First-principles data

| Compound | Symmetry | System | Method | Remark | Result | experimental value |
|---|---|---|---|---|---|---|
| trigonal AlGa₃N₄ | P3m1, trigonal | - | PET-OMat-S (machine-learned potential) | - | average volume per atom 11.5 Å³/atom | - |
| orthorhombic Pd₃Co₅Si₂Ge₂ | Pmm2, orthorhombic | pressurized to 4.5 GPa | PBE | - | magnetization M 0.14 μB/atom | - |
| trigonal Au₂ClBr | P3m1, trigonal | - | r2SCAN | - | heat of formation 0.02 eV atom⁻¹ | - |
| PbAl2TiO6 | R32 | - | TPSS | - | calculated minimum vertical band gap 1.192 eV | - |
| Ru6GeSn | R-3m | - | PET-OMat-S (machine-learned potential) | - | heat of formation 0.18 eV atom⁻¹ | - |
| tetragonal Ni₃Co₃Ru₂ | P4mm, tetragonal | - | PBEsol | doubtful: it includes the strain energy of another functional's geometry | heat of formation 0.18 eV atom⁻¹ | - |
| FeV4TaO12 | Cmmm | - | r2SCAN | not the ground state; doubtful: it includes the strain energy of another functional's geometry | heat of formation -2.56 eV atom⁻¹ | - |
| 39R-SiC | - | +3% isotropic strain within the (0001) plane | PBEsol | - | average volume per atom 10.9 Å³/atom | unstrained SiC (P3m1): volume = 10.34 Å³/atom (diffraction) |
| cubic SnLa₃ | Pm3̄m, cubic | - | PBE+D3(BJ) | - | near-Fermi-level density of states (DOS, window half-width ≈ 0.2 eV) 1.312 states/eV per atom; Voigt–Reuss–Hill shear modulus 27.14 GPa; modulus of elasticity (Hill average) 68.35 GPa; elastic stiffness coefficient c11 72.43 GPa; elastic stiffness coefficient c12 34.67 GPa; elastic stiffness coefficient c44 34.62 GPa | - |
| rhombohedral HgMgS₂ | R3m, rhombohedral | - | HSE06@PBE | - | calculated electronic band gap 1.71 eV | - |
| TaNbVN3 | P3m1 | - | r2SCAN | - | near-Fermi-level density of states (DOS, window half-width ≈ 0.2 eV) 0.086 states/eV per atom | - |
| B2 KBr | - | - | GW (G0W0@PBE) | - | calculated minimum vertical band gap 6.820 eV | KBr (rock salt, Fm-3m): band gap = 7.4 eV (mostly low-temperature values) |